Computed values

At the rev-vdW-DF2 level, Pt2SeS3 in P-3m1, #164 shows a DOS near EF (about ±0.4 eV) of 0.165 states/eV per atom and an enthalpy of mixing ΔH_mix from the P-3m1 end members PtSe2 and PtS2 of 4.322 meV atom⁻¹.

According to LDA (VWN), HfPd2Au in P4/mmm, #123 has a DOS near EF (about ±0.2 eV) of 0.337 states/eV per atom and a mean Fermi velocity ⟨vF⟩ of 5.998 10⁵ m/s.

According to DFT-LDA, Sr2Ni2SnSi3 in Cm, #8 has a DOS near EF (about ±0.4 eV) of 0.462 states/eV per atom.

According to r2SCAN+rVV10, the (110) surface of K3Sb2 in C2/c (6.4 Å film) has an E_vac − E_CBM of 1.43 eV.

At the hybrid DFT (HSE06) level, the (11-20) surface of HfAuZn4 in P6/mmm (8.6 Å film) shows a DOS near EF (about ±0.2 eV) of 0.367 states/eV per atom.

According to DFT (r2SCAN), a substitutional antimony impurity at the zinc site (next to 4 S) in Zn3S2Se in P31m, #157 (doped with 5.56% antimony) has a length of lattice vector a of 6.736 Å, a c-axis lattice parameter of 6.474 Å, an average bond length at the dopant site (4 nearest neighbors) of 2.746 Å and a change in average atomic volume of 2.898 %.

At the DFT (PBEsol) level, the (001) surface of Cs2Hg3Ge2S8 in P-1 (8.5 Å film) shows an E_vac − E_CBM of 3.77 eV.

According to DFT (PBEsol), a neutral Mo vacancy (site 2 of 2) in HfMo2N3 in P6322 (36-atom cell, from the pure elements) has a formation energy E_f of 0.98 eV.

According to PET-MAD-S 1.6 (machine-learned potential), CaPtAl2 in R3m, #160 has a ΔEf of -0.83 eV/atom.

According to hybrid DFT (HSE06), the (100) surface of Sc2Pd2Ge in C2/c (8.5 Å film) (remark: doubtful: it includes the strain energy of another functional's geometry) has a surface formation energy of 1.54 J m⁻².

At the DFT (PBEsol) level, a neutral vacancy on the platinum sublattice (4-fold site) in Sr2IrPt3Al4 in P-4m2, #115 (30-atom supercell, referenced to the pure elements) shows a formation energy E_f of 2.39 eV.

According to PET-OMAD-S (machine-learned potential), strontium digermanide in R-3m, #166 has a min. optical phonon freq. at Γ (imag. as negative) of 73.47 cm⁻¹.

At the hybrid DFT (HSE06) level, a substitutional carbon impurity at the silicon site in zircon (ZrSiO4) (doped with 12.5% carbon) shows a calculated widest DOS gap near the Fermi level EF of 6.195 eV and a calculated occupied-unoccupied gap of 6.195 eV. In the lab, undoped ZrSiO4 (body-centred tetragonal, I41/amd) shows a band gap of 6.5 eV (approximate experimental value).

According to r2SCAN+D3(BJ), MgYAu2Zn2 in P-3m1, #164 has a calculated VBM–CBM gap of 0.00 eV.

At the DFT (r2SCAN) level, a substitutional germanium impurity at the aluminum site in AuAl in P-6m2, #187 (1 out of 12) shows a DOS near EF (about ±0.4 eV) of 0.266 states/eV per atom.

At the LDA (VWN) level, a sheet of Sr2SeBr2 in R-3m (1 layer) shows a calculated VBM–CBM gap of 3.32 eV.

At the hybrid DFT (HSE06) level, a neutral native antimony interstitial in Sn6Sb2TeSe3 in P-1, #2 (36 atoms/cell) shows a DOS near EF (about ±0.4 eV) of 0.280 states/eV per atom.

At the optPBE-vdW level, a substitutional manganese impurity at the scandium site (14-fold site) in Mg5Sc3 in Cmmm, #65 (1 out of 12) shows a DOS near EF (about ±0.4 eV) of 0.890 states/eV per atom, a spin polarisation near the Fermi level of -2.36 % and a largest on-site spin moment of 3.708 Bohr magnetons.

At the vdW-DF3-opt1 level, PS2 in P-3m1, #164 shows a V/N of 17.8 Å^3/atom.

According to v2-sregTM, a substitutional bromine impurity at the selenium site (next to 3 As) in Sn2As2Se5 in P-3m1, #164 (1 out of 20) (remark: doubtful: the cells may differ in a second way, such as a distortion that only some of them made, so their differences needn't come from the stated change) has a calculated widest DOS gap near the Fermi level EF of 0.462 eV.

According to DFT (r2SCAN), the (100) surface of PbClI in P4/nmm, #129 (slab thickness = 11.8 Å) has an E_vac − E_CBM of 3.98 eV.

According to PBEsol0, Rh substituting for W in CaWO4 in I41/a (12.5% Rh) (remark: doubtful) has a calculated widest DOS gap near the Fermi level EF of 2.498 eV.

At the DFT (PBEsol) level, a substitutional scandium impurity at the yttrium site in yttrium hexaboride in Pm-3m, #221 (1 out of 4) shows a length of lattice vector a of 4.078 Å, an average bond length at the dopant site (24 nearest neighbors) of 3.051 Å and a change in average atomic volume of 0.184 %.

At the DFT (r2SCAN) level, hafnium germanate in P21212, #18 shows a V/N of 10.6 Å^3/atom. Measurements on HfGeO4 (I41/a) find a volume of 10.34 Å³/atom (diffraction).